Simulation summary

| crystal | space group | case | method | remark | result | measured |
|---|---|---|---|---|---|---|
| intermetallic Hf$_2$IrPd | Cmcm, No. 63 | - | DFT-HSE06 | - | DOS within ~0.2 eV of E$_F$ 0.427 states/eV per atom | - |
| Zr$_2$TiN (zirconium titanium nitride) | Immm, No. 71 | (010) facet, 4.1 Å thick | DFT-PBEsol | - | DOS within ~0.2 eV of E$_F$ 0.723 states/eV per atom | - |
| HfZrTi$_2$N$_4$ (hafnium zirconium titanium nitride) | R-3m, No. 166 | (11-20) facet, 4.7 Å thick | DFT-r2SCAN | - | DOS within ~0.2 eV of E$_F$ 0.571 states/eV per atom | - |
| intermetallic CaY$_5$Ru$_4$ | P4/mmm, No. 123 | - | DFT-HSE06 | - | DOS within ~0.2 eV of E$_F$ 0.485 states/eV per atom | - |
| intermetallic ZrTiCu | - | (110)-cut slab, slab thickness of about 9 Å | DFT-HSE06 | - | DOS within ~0.2 eV of E$_F$ 1.040 states/eV per atom | - |
| ZrNiGe | Pnma | (010) surface, 3.9 Å film | DFT-PBEsol | - | DOS within ~0.2 eV of E$_F$ 0.688 states/eV per atom | - |
| ordered Hf$_{0.2}$Zr$_{0.8}$Zn | P4/mmm, No. 123 | - | optB88-vdW | - | DOS within ~0.2 eV of E$_F$ 0.259 states/eV per atom | - |
| intermetallic Mo$_5$Ag(100) slab | P2/m, No. 10 | 8.0 Å thick | r²SCAN+SOC | - | DOS within ~0.2 eV of E$_F$ 0.712 states/eV per atom | - |
| UCuPO | P4/nmm, No. 129 | - | LDA+U | - | DOS within ~0.2 eV of E$_F$ 0.048 states/eV per atom; electron spin polarization in an energy window around E$_F$ 31.49 %; largest local spin magnetic moment μ$_{spin}$ 1.690 Bohr magnetons | ordered moment 2.42 μB (for U, 2 K, neutron powder diffraction) |
| intermetallic FeCo$_6$Ga$_3$(010) slab | P2$_1$/m, No. 11 | 6.0 Å thick | DFT-r2SCAN | - | DOS within ~0.2 eV of E$_F$ 0.556 states/eV per atom; electron spin polarization in an energy window around E$_F$ -27.54 %; largest local spin magnetic moment μ$_{spin}$ 3.130 Bohr magnetons | - |
| L10 CoNi(110) slab | - | 3.4 Å thick | rMGGAC | - | DOS within ~0.2 eV of E$_F$ 1.084 states/eV per atom; electron spin polarization in an energy window around E$_F$ -78.37 %; largest local spin magnetic moment μ$_{spin}$ 2.096 Bohr magnetons | - |
| intermetallic AgCuNiSn(10-10) slab | R-3m, No. 166 | 5.0 Å thick | DFT-r2SCAN | - | DOS within ~0.2 eV of E$_F$ 0.620 states/eV per atom | - |
| Mg3RhCu2In3 | - | (10-10) film, about 13 Å thick (on the ordered crystal's own axes), with Ga for the outermost In | DFT-PBEsol | doubtful | DOS within ~0.2 eV of E$_F$ 0.366 states/eV per atom | - |
| intermetallic PtAuAg$_2$(11-20) slab | R-3m, No. 166 | 7.0 Å thick | DFT-r2SCAN | doubtful | DOS within ~0.2 eV of E$_F$ 0.343 states/eV per atom | - |
| RhPt3 | R-3m | (11-20) surface, 8.2 Å film | mBEEF | - | DOS within ~0.2 eV of E$_F$ 1.752 states/eV per atom | - |
| intermetallic Sr$_3$Au$_4$Cu$_2$(001) slab | C2/m, No. 12 | 8.4 Å thick | HSE12s | doubtful | DOS within ~0.2 eV of E$_F$ 0.330 states/eV per atom | - |
| intermetallic Ag$_8$Sn$_3$(100) slab | C2/m, No. 12 | 4.5 Å thick | HISS | - | DOS within ~0.2 eV of E$_F$ 0.342 states/eV per atom | - |
| Pt2PdSn6 | P-3m1 | - | DFT (LDA) | - | DOS within ~0.2 eV of E$_F$ 0.350 states/eV per atom | - |
| intermetallic MgTm | Pm-3m, No. 221 | - | rev-vdW-DF2+U | - | DOS within ~0.2 eV of E$_F$ 4.047 states/eV per atom; Fermi-surface average of v$_F$ 0.935 10⁵ m/s; electron spin polarization in an energy window around E$_F$ -78.48 %; largest local spin magnetic moment μ$_{spin}$ 1.335 Bohr magnetons | - |
| La2Pd6B | R-3m | (0001) surface, 15.4 Å film | HSEsol | - | DOS within ~0.2 eV of E$_F$ 0.222 states/eV per atom | - |
| intermetallic Zr$_5$Fe$_4$Rh(101) slab | P4/mmm, No. 123 | 6.2 Å thick | DFT (LDA) | - | DOS within ~0.2 eV of E$_F$ 1.115 states/eV per atom; electron spin polarization in an energy window around E$_F$ -15.28 %; largest local spin magnetic moment μ$_{spin}$ 2.265 Bohr magnetons | - |
| CrB-type ScGa(100) slab | - | 11.9 Å thick | DFT-HSE06 | - | DOS within ~0.2 eV of E$_F$ 0.732 states/eV per atom | - |
| Pd2AuCuSn4 | P-3m1 | - | DFT-r2SCAN | doubtful | DOS within ~0.2 eV of E$_F$ 0.355 states/eV per atom | - |
| Hf$_2$WIrO$_8$ (hafnium tungsten iridium oxide) | Cmm2, No. 35 | (100) facet, 10.2 Å thick | DFT-PBEsol | doubtful: the cell isn't fully relaxed | DOS within ~0.2 eV of E$_F$ 0.413 states/eV per atom | - |